Task: estimate the PBEsol result for Sn substituting for Al in AlInTe3 in R-3, rhombohedral (1 out of 6).
Answer: substitution energy E_sub 0.90 eV

Q: What does PBEsol+D3(BJ) give for C substituting for N (next to 2 Al and 2 Ga) in GaAl2N3 in Cmc21 (1 in 18)?
A: The calculated maximum gap around the Fermi energy is 2.806 eV and the calculated electronic gap between occupied and empty levels is 0.000 eV.
In experiments on GaAl2N3 (alloy, P63mc), the band gap is 4.87 eV (film, optical transmittance and reflectance).

Q: What does PBE+D3(BJ) give for Cl substituting for S (site 2 of 8) in MoS8Ta2W in P1, triclinic (1 out of 16)?
A: The lattice parameter a is 3.226 Å, the cell parameter along the b axis is 5.600 Å, the lattice parameter c is 12.42 Å, the mean distance between the dopant and its 3 nearest neighbours is 2.500 Å and the per-atom volume change ΔV/V0 is 0.004 %.

Q: What does BLYP give for the (100) surface of NiB in Cmcm (7.2 Å film)?
A: The mean density of states in a window of roughly ±0.2 eV centred on EF is 0.322 states/eV per atom.

Task: estimate the PBEsol result for ordered ZnSe0.5Te0.5 in P3m1, trigonal.
Answer: lattice parameter a 4.134 Å and lattice parameter c 6.789 Å

Q: What does CHGNet 0.3.0 (machine-learned potential) give for B35 FeGe?
A: The volume is 14.4 Å³ per atom.
Experiment gives FeGe (P213) a volume of 12.89 Å³/atom (diffraction).

Task: estimate the HSE06@PBE result for cubic BaF2(111) in Fm-3m, cubic (t_film = 18.0 Å).
Answer: calculated band-gap energy 8.08 eV
As measured, bulk BaF2 (Fm-3m) has a band gap of 10.5 eV.

Task: estimate the WC+SOC result for Ag in R-3m.
Answer: mean density of states in a window of roughly ±0.2 eV centred on EF 0.277 states/eV per atom and avg. Fermi velocity vF 13.17 10⁵ m/s

Q: What does PBEsol give for CaPb in P4/mmm, tetragonal (remark: doubtful: the cell and its end members may not have kept one structure)?
A: The enthalpy of mixing ΔH_mix with respect to pure Fm-3m calcium and Fm-3m lead is -570.9 meV atom⁻¹.

Task: estimate the r2SCAN+rVV10 result for Sb substituting for Sn in GeN4SiSn in P2_1/m, monoclinic (1 out of 4).
Answer: calculated maximum gap around the Fermi energy 1.675 eV and calculated electronic gap between occupied and empty levels 0.000 eV

Task: estimate the PBE result for a neutral Si vacancy (site 3 of 3) in ordered Ge0.7Si0.3 in R3m, rhombohedral (30-site supercell, μ_Ge at the Ge-rich limit) (remark: doubtful: it includes the strain energy of another functional's geometry).
Answer: defect formation energy 2.23 eV

Task: estimate the HSE06@PBE result for a two-dimensional crystal of HgO4S.
Answer: calculated electronic gap between occupied and empty levels 4.016 eV

Q: What does MACE-MPA-0 (machine-learned potential) give for N2SiZn in P3m1, trigonal?
A: The G_VRH is 87.13 GPa, the Young's modulus (Voigt–Reuss–Hill average) is 222.3 GPa, the elastic stiffness constant C11 is 289.1 GPa, the elastic stiffness constant C12 is 105.1 GPa, the elastic stiffness constant C13 is 76.16 GPa and the elastic stiffness constant C33 is 401.7 GPa.

Task: estimate the LDA result for the (010) surface of NiSb2 in Pnnm (9.5 Å film).
Answer: work function 4.75 eV

Task: estimate the optB88-vdW result for PtS8SnZr2 in C2/m, monoclinic (remark: doubtful: it includes the strain energy of another functional's geometry).
Answer: mixing enthalpy with respect to P2/m ZrPtS4 and P2/m ZrSnS4 1.063 meV atom⁻¹

Task: estimate the r2SCAN result for a two-dimensional crystal of MoTe4Ti.
Answer: mean density of states in a window of roughly ±0.4 eV centred on EF 0.639 states/eV per atom

Task: estimate the PET-OMat-S (machine-learned potential) result for AsNi2PS2(001) in P2_1, monoclinic (t_film = 5.6 Å).
Answer: surface energy 0.42 J/m^2

Task: estimate the PBEsol result for Te(0001) in P3_121, trigonal (t_film = 10.0 Å).
Answer: work function 4.40 eV
In experiments on Te (A8, P3121), the work function is 4.76 eV (photoelectric).

Q: What does RPBE give for the (10-10) surface of MgLiP in P-62m (5.7 Å film)?
A: The calculated lowest direct band-gap energy E_dir is 0.458 eV.

Q: What does HSE06 give for the (010) surface of In2GaAl3P3As3 in Cm (6.1 Å film)?
A: The electron affinity χ is 4.48 eV.

Task: estimate the GW (G0W0 from PBE) result for Al2LaO6Y in R32, rhombohedral.
Answer: calculated band-gap energy 6.84 eV

Q: What does PBEsol give for BrCa4ClF6 in Pm, monoclinic?
A: The static εr is 7.4.

Task: estimate the PBE result for Ba2Hg3O14Pd7 in C2/m, monoclinic.
Answer: lattice parameter a 10.77 Å, cell parameter along the b axis 6.438 Å, lattice parameter c 10.97 Å and lattice angle β of the conventional cell 90.65 °

Q: What does PBE+D3 give for a neutral Ge vacancy (next to 3 C) in CGe3 in P6_3mc, hexagonal (cell size N_atoms = 32) (remark: doubtful)?
A: The mean density of states in a window of roughly ±0.4 eV centred on EF is 0.195 states/eV per atom.